Simulation summary

DFT-PBEsol predicts that monoclinic thallium aluminum fluoride (Tl2AlF6) (C2/m, No. 12) has a mean bond length between the Tl site and its 5 nearest neighbours of 2.503 Å.
DFT (r2SCAN) predicts that monoclinic SiGeO4 (P21/c, No. 14) (in the unit cell of TiGeO4) has a direction-averaged hole mass mh (harmonic mean) of 1.448 m0.
DFT-PBEsol predicts that trigonal CV2 (P-3m1, No. 164) (under uniaxial strain of -1.2% in the [0001] direction) has a volume of 10.5 Å^3/atom. Measurements on unstrained CV2 (Pbcn) find a volume of 10.99 Å³/atom (diffraction).
DFT (r2SCAN) gives hexagonal Bi3Se3O (P63/m, No. 176) a unit-cell parameter a of 8.692 Å, a lattice parameter c of 6.108 Å, a density of 7.312 g/cc and an average nearest-neighbor distance ⟨dNN⟩ of 2.508 Å.
rev-vdW-DF2 predicts that Lu2CCl2 (R-3m) (+2% uniaxial strain along [1-100]) (remark: doubtful) has a direction-averaged hole mass mh (harmonic mean) of 0.942 m0.
DFT-PBEsol gives orthorhombic Ta2Mn3Al intermetallic (Cmmm, No. 65) ((001) plane strained biaxially by +2.4%) a density of states within about 0.2 eV of the Fermi energy of 0.747 states/eV per atom, a spin polarization around the Fermi energy of -75.49 %, a highest spin magnetic moment among all atomic sites of 0.850 μ_B, an E_strained − E_unstrained of 18.93 meV/atom and a ⟨σ∥⟩ (tension positive) of 9.311 GPa.
DFT (r2SCAN) predicts that MgCdSn2O6 (R3) has a direction-averaged hole mass mh (harmonic mean) of 2.214 m0.
DFT (r2SCAN) gives rhombohedral CsSbTe2 (R3m, No. 160) (shear strain of +3.6% between the [0001] and [11-20] directions) a computed bandgap energy of 0.88 eV.